Simulation summary

| crystal | symmetry | system | functional | result | observed |
|---|---|---|---|---|---|
| LiI₃ | P4₂/m, No. 84 | - | r²SCAN | effective mass of electrons 0.52 m_e | - |
| CeRu2P2 | I4/mmm | - | r²SCAN | crystal density 8.31 g/cc; signed distance to the hull of all other phases (positive above) -22 meV/atom; cohesive energy (E_coh) 5.78 eV/atom; total DOS at the Fermi energy 0.61 per eV per atom | - |
| V₆AlGe | Pm3̄, No. 200 | - | r²SCAN | crystal density 6.24 g/cc; cohesive energy (E_coh) 4.72 eV/atom; total DOS at the Fermi energy 1.09 per eV per atom | - |
| ThW₂SiC | Cmcm, No. 63 | - | r²SCAN | ΔHf -0.43 eV/atom | - |
| ordered LiMg₀.₅Zn₀.₅Ga | I4₁/amd, No. 141 | - | r²SCAN | crystal density 4.30 g/cc; cohesive energy (E_coh) 2.22 eV/atom; total DOS at the Fermi energy 0.164 per eV per atom | - |
| LuAlB₂O₆ | C2/c, No. 15 | - | PBE0 | calculated band-gap energy 8.81 eV | - |
| Ti4AlSi7 | I-4m2 | - | r²SCAN | vF (rms) 3.49 10⁵ m/s | - |
| Ag₂₈O₉ | P4̄2m, No. 111 | - | r²SCAN | magnetic moment per atom 0.00 μ_B/atom | - |
| chalcopyrite AgFeSe2 | I-42d | - | r2SCAN+rVV10 | ΔHf -0.28 eV/atom | - |
| SrSnTeO₆ | P312, No. 149 | - | a calculation of effective masses (r2SCAN on HSE06's structure, without spin-orbit coupling) | effective hole mass mh* along the direction of smallest mass 4.90 m_e; hole effective mass in the heaviest direction 8.36 m_e; VB1–VB2 splitting at the VBM 0.33 eV; minimum interband spacing to the next-higher band over near-edge electron states 3.07 eV; minimum splitting between the top two valence bands near the VBM 0.01 eV | - |
| CoO₂H | Pnnm, No. 58 | - | r2SCAN+U | crystal density 5.61 g/cc; signed distance to the hull of all other phases (positive above) 20 meV/atom | CoO2H (NaHF2 type, R-3m): density = 4.92 g/cm³ (X-ray density, X-ray powder diffraction) |
| ZrNb2AsTe3 | P21/m | - | r2SCAN+rVV10 | crystal density 6.79 g/cc; signed distance to the hull of all other phases (positive above) 42 meV/atom; cohesive energy (E_coh) 5.10 eV/atom; total DOS at the Fermi energy 0.50 per eV per atom | - |
| Ni₃HgN | Pm3̄m, No. 221 | - | r²SCAN | ΔHf -0.02 eV/atom | - |
| TaOF3 | Cmcm | - | r²SCAN | ε_inf 3.11 | - |
| Cd₂SiO₄ | Fd3̄m, No. 227 | - | r²SCAN | V/N 11.7 Å³/atom | - |
| Zn2SeS | P-4m2 | - | HSE06 | ΔHf -0.91 eV/atom | - |
| GaPH₂Cl₂ | Imm2, No. 44 | - | the Bethe-Salpeter equation (on r2SCAN's bands) | BSE binding energy of the lowest singlet exciton 0.964 eV; first bright exciton energy above S1 0.000 meV; total oscillator strength per unit volume of the lowest-energy bright exciton 4.54 per nm³; polarization-maximized oscillator strength of the lowest bright excitonic transition 13.6 per nm³; exciton singlet–triplet splitting 240.9 meV | - |
| Sc₂TcZn | Fm3̄m, No. 225 | - | anisotropic Eliashberg theory in PBEsol | superconducting critical temperature Tc (anisotropic Migdal–Eliashberg) 0.9 K | - |
| alpha-RbN3 | I4/mcm | - | r2SCAN+rVV10 | calculated Eg^dir 4.71 eV | - |
| Li₂HgSiSe₄ | I4̄2m, No. 121 | - | HSE06 | magnetic moment per atom 0.00 μ_B/atom | - |
| BaZnO₂ | I4̄2d, No. 122 | - | r²SCAN | V/N 15.7 Å³/atom | BaZnO2 (P3121): volume = 16.84 Å³/atom (diffraction) |
| NaBa₂AgO₄ | I4/mmm, No. 139 | - | r2SCAN+rVV10 | calculated band-gap energy 1.28 eV | - |
| YGe₂ | Cmcm, No. 63 | - | GGA-PBEsol | ωln 13.3 meV; London magnetic penetration depth of the defect-free crystal 46 nm; coherence length ξ of the defect-free superconductor 272 nm; relative width of the superconducting gap distribution on the Fermi surface 73 %; λep⟨(ħω)²⟩ 140 meV² | - |
| PbIn₂Zr₂S₄ | P3̄m1, No. 164 | wavelength: 633, thickness: 10 | GGA-PBEsol | b* (yellowness/blueness) -2; CIE 1976 a,b chroma 7; solar-weighted absorptance of a planar surface 41 %; luminous transmittance in daylight (10 nm film) 33 %; energy width of the hyperbolic regime 0.07 eV; polarised reflectance contrast ΔR at 633 nm 5 points | - |